Computed values

PBEsol+D3(BJ)+U gives Li4SSe3Sn2Te2 (P1, No. 1) a theoretical E_g^dir of 1.708 eV.

HSE06 predicts that ScInN2 (C2/m) has a theoretical E_g^dir of 2.598 eV.

HSE06 gives I3Rb2Tl (Immm, No. 71) (-0.75% (001) biaxial strain) a theoretical E_g^dir of 4.221 eV, an E(ε) − E(0) of 0.330 meV per atom and a mean in-plane stress σ_∥ (positive = tensile) of -0.146 GPa.

SCAN gives SSb2SeTe (P21/m, No. 11) (remark: doubtful: the gap is so narrow that the bands may be crossed or inverted) a theoretical E_g^dir of 0.330 eV.

HSE06 gives hexagonal diamond (carbon) (initially hexagonal diamond) a theoretical E_g^dir of 6.358 eV. Experiment gives C (diamond) a smallest direct gap of 7.3 eV (E0' transition).

HSE06 gives Cu2InLaO4 (P-3m1, No. 164) (+3% (0001) biaxial strain) a theoretical E_g^dir of 2.030 eV, an E(ε) − E(0) of 14.68 meV per atom and a mean in-plane stress σ_∥ (positive = tensile) of 4.737 GPa.

HSE06 predicts that InN6Sc2Y3 (P-3m1, No. 164) has a theoretical E_g^dir of 2.137 eV.

r²SCAN predicts that CaIn2Se4 (Fd-3m, No. 227) has a theoretical E_g^dir of 1.457 eV.

HSE06 gives AgBrCl3RbTl2 (Pm, No. 6) (fixed RbKTl2BrCl3 cell) a theoretical E_g^dir of 3.709 eV.

LDA predicts that AlAs2Ga2InP2 (Cm, No. 8) has a theoretical E_g^dir of 0.720 eV.

CAM-B3LYP gives Mg7Se2Te5 (R3m, No. 160) (under +5.4% shear between [11-20] and [0001]) (remark: doubtful: the k-mesh, or the interpolation on it, may be too coarse) a theoretical E_g^dir of 7.673 eV.

PBEsol predicts that CaMg2O8P2 (P-3, No. 147) has a theoretical E_g^dir of 4.955 eV.

HSE06+D3(BJ) gives S2Sb2Se (R-3m, No. 166) a theoretical E_g^dir of 0.691 eV. Experiment gives S2Sb2Se (alloy, Pnma) a band gap of 1.42 eV (film, optical transmission).

r2SCAN+SOC gives F5InSn (Immm, No. 71) a theoretical E_g^dir of 3.282 eV.

r2SCAN0 predicts that Ge2STe (Cm, No. 8) has a theoretical E_g^dir of 1.440 eV.

r2SCAN50+SOC predicts that OSe5Zn6 (Pm, No. 6) has a theoretical E_g^dir of 3.571 eV.